cubic silver scandium fluoride (AgScF6) (Fm-3m, No. 225), (100) slab
functional: r2SCAN
surface formation energy: 0.52 J/m2

I-Cu2WS4
functional: the RPA on formation and cohesion (on r²SCAN's orbitals)
ACFDT-RPA formation energy: -0.47 eV/atom
E_coh (RPA): 4.17 eV/atom

Ni2MnGa (I4/mmm)
functional: PBEsol
ρ: 8.67 g/cm³
energy relative to the most stable decomposition products: 24 meV atom⁻¹
density of states at the Fermi level: 0.39 per eV per atom
expt.: Ni2MnGa (L2_1, Fm-3m): density = 8.22 g/cm³ (single crystal, X-ray density from cell with a = 5.805 A, X-ray diffraction)

monoclinic Cu2NbO4F (C2, No. 5)
functional: r2SCAN
cell volume per atom: 12.6 Å3/atom

trigonal aluminum zirconium sulfide (Al2ZrS5) (P3m1, No. 156)
functional: r²SCAN+rVV10
formation energy: -1.44 eV/atom

cubic titanium manganese carbide (Ti12Mn12C5) (F-43m, No. 216), no spin
functional: r2SCAN
formation energy: -0.22 eV/atom

Ni2H(OH) (P-3m1)
functional: r²SCAN+rVV10
maximum on-site magnetic moment: 1.34 Bohr magnetons
volume magnetization μ0M: 0.00 T
magnitude of the spin polarization at the Fermi level: 0.00 %
energy change from FM to the most stable non-FM ordering: -63 meV per magnetic atom

orthorhombic W4CrFePtCu (Pma2, No. 28)
functional: r2SCAN
cell volume per atom: 14.6 Å3/atom

cubic calcium iron arsenide (CaFe4As12) (Im-3, No. 204), (110) slab
functional: r2SCAN
surface formation energy: 1.06 J/m2

rhombohedral thallium bismuth selenide (TlBiSe2) (R-3m, No. 166)
functional: r²SCAN+rVV10
net spin moment: 0.00 μB/atom

Bi2O3 (Cm)
functional: the learned potential PET-MAD, at its own relaxed structure and not DFT's
V0 (MLIP-relaxed structure): 20.26 Å3/atom
MLFF-predicted E_form after MLFF relaxation: -1.167 eV/atom
ΔE_MLIP vs. competing phases (all phases MLIP-relaxed): 117 meV atom⁻¹
expt.: Bi2O3 (P-421c): volume = 16.91 Å³/atom (diffraction); Bi2O3 (P21/c): formation enthalpy = -1.2 eV/atom (298 K)

monoclinic zinc indium niobium nitride (Zn2In2NbN5) (P21, No. 4)
functional: r2SCAN
formation energy: -0.40 eV/atom

monoclinic TcAu2Tl5 intermetallic (P21/m, No. 11)
functional: r2SCAN
ρ: 12.38 g/cm³
energy relative to the most stable decomposition products: 49 meV atom⁻¹
E_coh per atom: 2.93 eV/atom
density of states at the Fermi level: 0.48 per eV per atom

trigonal lithium niobium fluoride (Li2NbF6) (P-31m, No. 162)
functional: HSE06
calculated band gap: 2.12 eV

monoclinic gold chromium fluoride (AuCrF3) (Cm, No. 8)
functional: r²SCAN+U
calculated band gap: 0.00 eV

tetragonal Cr2Cu5Ga3 intermetallic (P4/mmm, No. 123)
functional: r2SCAN
net spin moment: 0.00 μB/atom

tetragonal magnesium vanadium oxide (Mg2VO4) (I41/amd, No. 141)
functional: r²SCAN+U
shear modulus: 54 GPa
Young's modulus E: 146 GPa

rhombohedral yttrium iridium oxide (Y2IrO5) (R-3m, No. 166)
functional: r2SCAN
ρ: 7.68 g/cm³
energy relative to the most stable decomposition products: 332 meV atom⁻¹
E_coh per atom: 6.16 eV/atom
density of states at the Fermi level: 0.11 per eV per atom

Zr3PtB3 (C2/c), no spin
functional: r2SCAN
ρ: 8.60 g/cm³
E_coh per atom: 6.87 eV/atom
density of states at the Fermi level: 0.272 per eV per atom

monoclinic bismuth vanadium oxide (BiV3O6) (C2/m, No. 12)
functional: r²SCAN+U+rVV10
maximum on-site magnetic moment: 1.49 Bohr magnetons
volume magnetization μ0M: 0.00 T
energy change from FM to the most stable non-FM ordering: -36 meV per magnetic atom

CuFe3O6 (Ia-3)
functional: r²SCAN+U
energy gain of noncollinear order over the lowest collinear state: 0.0 meV per magnetic atom
noncollinear stabilization energy with the crystal structure held fixed: 0.0 meV per magnetic atom
energy lowering from the most stable planar or collinear to a non-coplanar spin structure: 0.0 meV per magnetic atom
stabilisation energy of the lowest-energy order found (collinear or non-collinear) with respect to the candidate's own magnetic order: 2.1 meV per magnetic atom
net magnetic moment per magnetic atom with unconstrained spin directions: 0.00 Bohr magnetons
magnetization allowing for noncollinear spins: 0.00 T

CaCo2AlSi2 (Cmmm)
functional: r2SCAN
cell volume per atom: 14.6 Å3/atom

triclinic tungsten zinc arsenide (WZn3As4) (P-1, No. 2)
functional: r²SCAN+rVV10
formation energy: -0.11 eV/atom

monoclinic W9O3N13 (Cm, No. 8)
functional: HSE06
maximum on-site magnetic moment: 0.38 Bohr magnetons
volume magnetization μ0M: 0.05 T
energy change from FM to the most stable non-FM ordering: 0.0 meV per magnetic atom

trigonal ordered NiTe0.5S0.5 (P-3m1, No. 164)
functional: r²SCAN+rVV10
ρ: 6.26 g/cm³
energy relative to the most stable decomposition products: 113 meV atom⁻¹
E_coh per atom: 4.11 eV/atom
density of states at the Fermi level: 0.69 per eV per atom

orthorhombic scandium cobalt germanide (ScCo3Ge3) (Pnma, No. 62)
functional: r2SCAN
formation energy: -0.31 eV/atom

Ca3TbAlTi3O12 (Ia-3)
functional: B3LYP
remark: 4f moments left out
net spin moment: 0.00 μB/atom

tetragonal Ti2NbMn4Al intermetallic (P4/mmm, No. 123), double counting: fixed, bands: r2scan, kelvin: 600
functional: r²SCAN+DMFT at 600 K with a fixed double counting
relative DMFT spectral weight of the magnetic ions at the poorer gap edge (taken as 0 for no gap or a gap set by a wide band): 0.00 %

tetragonal manganese gallium oxide (Mn5Ga2O8) (I-42m, No. 121)
functional: r²SCAN+U
shear modulus: 25 GPa
Young's modulus E: 69 GPa

monoclinic Ti3S4F (C2/m, No. 12)
functional: r²SCAN+rVV10
net spin moment: 0.07 μB/atom

Nd2Mn2AlGeSi2 (Amm2)
functional: r2SCAN
ρ: 5.86 g/cm³
energy relative to the most stable decomposition products: 33 meV atom⁻¹
density of states at the Fermi level: 0.36 per eV per atom

ScAlCO (P63mc), (10-10) surface
functional: r2SCAN
valence band maximum below the vacuum level: 4.15 eV